| Formula | Space group | System | Functional | Remark | Result | experiment |
|---|---|---|---|---|---|---|
| indium(II) sulfide | P6<sub>3</sub>/mmc, No. 194 | - | r2SCAN+rVV10 | - | bulk modulus 32 GPa | - |
| Cs4CaIn2As4 | Pccm | - | DFT-r2SCAN | - | magnetic moment 0.00 μB/atom | - |
| AcWN<sub>3</sub> | R3c, No. 161 | - | r2SCAN+rVV10 | - | shear modulus 79 GPa; Young's modulus 207 GPa | - |
| Sc<sub>3</sub>Hf<sub>2</sub>Ge<sub>3</sub> | P6<sub>3</sub>/mcm, No. 193 | (10-10)-oriented surface | DFT-r2SCAN | - | adsorption energy of whole CH4 in r2SCAN -0.21 eV | - |
| MgZnBeTe<sub>3</sub> | P1, No. 1 | - | HSEsol | - | calculated least direct gap 3.17 eV; calculated band gap with spin-orbit coupling 2.70 eV; density 4.88 g/cm³; energy above competing phases 26 meV/atom | - |
| Cu<sub>7</sub>NiO<sub>8</sub> | P4/mmm, No. 123 | - | r2SCAN+U | - | largest atomic moment 1.64 μB; magnetisation 0.00 T; size of the spin polarisation at Fermi level 0.00 %; lead of parallel spins over the best other order -86 meV per magnetic atom | - |
| LiCr<sub>4</sub>N<sub>5</sub> | I4/m, No. 87 | - | DFT-r2SCAN | - | bulk modulus 239 GPa | - |
| claudetite II (As2O3) | P21/c | - | DFT-r2SCAN | without LO-TO splitting | highest zone-center phonon 850 cm-1 | highest zone-centre phonon 814 cm⁻¹ (Raman) |
| Mo2Ga2C | P63/mmc | (10-10) surface | DFT-r2SCAN | - | work function 4.28 eV | - |
| MgZnO2 | Fd-3m | - | DFT-r2SCAN | - | formation energy -2.27 eV/atom | - |
| Fe<sub>3</sub>GaB | C2/m, No. 12 | (001)-oriented surface | DFT-r2SCAN | - | work function 4.61 eV | - |
| V<sub>6</sub>NiGe | Pm-3, No. 200 | - | DFT-PBEsol | the magnetic order is undecided | magnetic moment 0.18 μB/atom | - |